{"compound": "YMg2Pd4Sn", "space_group": "R-3m, rhombohedral", "method": "r²SCAN", "volume per atom [Å³/atom]": 17.8}
{"compound": "Ti2MnFe3", "space_group": "P63/mmc, hexagonal", "method": "r²SCAN", "volume per atom [Å³/atom]": 13.5}
{"compound": "CoSb(PO4)2", "space_group": "P-1, triclinic", "method": "r²SCAN+U", "volume per atom [Å³/atom]": 12.5}
{"compound": "La3B2N5", "space_group": "P21/c", "method": "r²SCAN", "volume per atom [Å³/atom]": 13.7, "experiment": "volume = 13.70 Å³/atom (diffraction)"}
{"compound": "Mg12AuIn3", "space_group": "P4/mmm, tetragonal", "method": "r²SCAN", "volume per atom [Å³/atom]": 21.3}
{"compound": "Cs2ReI2Br4", "space_group": "I4/mmm", "method": "r²SCAN+rVV10", "volume per atom [Å³/atom]": 36.1}
{"compound": "KNa2NpI6", "space_group": "R3", "method": "r²SCAN+rVV10", "volume per atom [Å³/atom]": 41.4}
{"compound": "Bi2SbS4I", "space_group": "C2/m, monoclinic", "method": "r²SCAN+rVV10", "volume per atom [Å³/atom]": 26.4}
{"compound": "NaCeNiS3", "space_group": "Cmcm, orthorhombic", "method": "r²SCAN", "volume per atom [Å³/atom]": 21.9}
{"compound": "V5Mo4Pd", "space_group": "P4/mmm, tetragonal", "method": "r²SCAN", "volume per atom [Å³/atom]": 14.4}
{"compound": "RbFeF3", "space_group": "Cmmm, orthorhombic", "method": "r²SCAN+U", "volume per atom [Å³/atom]": 14.5}
{"compound": "Na2PbGeCl6", "space_group": "R3, rhombohedral", "method": "r²SCAN+rVV10", "volume per atom [Å³/atom]": 27.1}
{"compound": "Mg4Au3As", "space_group": "R-3m, rhombohedral", "method": "r²SCAN", "volume per atom [Å³/atom]": 18.1}
{"compound": "CuSn2", "space_group": "I4/mcm", "method": "r²SCAN", "volume per atom [Å³/atom]": 20.8}
{"compound": "Y2W2O9", "space_group": "P-1, triclinic", "method": "r²SCAN", "volume per atom [Å³/atom]": 12.3}
{"compound": "Mg3Pd4Al", "space_group": "I4/mmm, tetragonal", "method": "r²SCAN", "volume per atom [Å³/atom]": 15.3}